tetragonal MgSc2Si2 [P4/mbm, No. 127] | r²SCAN | volume 18.7 Å³/atom
trigonal Cd2ZnSe3 [P31m, No. 157] | r2SCAN+D4 | volume 26.4 Å³/atom
orthorhombic Cu4MnHgGe2Te8 [Amm2, No. 38] | r²SCAN | volume 28.3 Å³/atom
monoclinic Cd4Hg6Se4Te5S [Pm, No. 6] | Stillinger-Weber (force field) | volume 30.4 Å³/atom
orthorhombic RuAlGa [Fdd2, No. 43] | r²SCAN | volume 13.8 Å³/atom
hexagonal HfZrN2 [P63/mmc, No. 194] | r²SCAN | volume 11.9 Å³/atom
Pb2CdSe3 [P-3m1] | GGA-PBEsol | volume 26.2 Å³/atom
trigonal BaRuTeO6 [P312, No. 149] | r2SCAN+rVV10 | volume 15.2 Å³/atom
rhombohedral Ag6AsPO8 [R3, No. 146] | MACE-MPA-0 (machine-learned potential) | volume 15.0 Å³/atom
cubic uranium monobismuthide [Fm-3m, No. 225] | PET-OMat-S (machine-learned potential) | volume 32.6 Å³/atom [measured: volume 32.22 Å³/atom (diffraction)]
ZrNb2V3Ir2 [C2] | r²SCAN | volume 15.7 Å³/atom
trigonal GaAlSeS [P-3m1, No. 164] | HSE06+D3 | volume 23.4 Å³/atom
monoclinic Ga6P5Sb [Cm, No. 8] | HSE | volume 21.8 Å³/atom
trigonal VSiGe [P3112, No. 151] | r²SCAN | volume 13.4 Å³/atom
PdPt3In4 [Im-3m] | r2SCAN-L | volume 18.0 Å³/atom
tetragonal Mg2AgGaSe4 [I-42m, No. 121] | LDA | volume 24.4 Å³/atom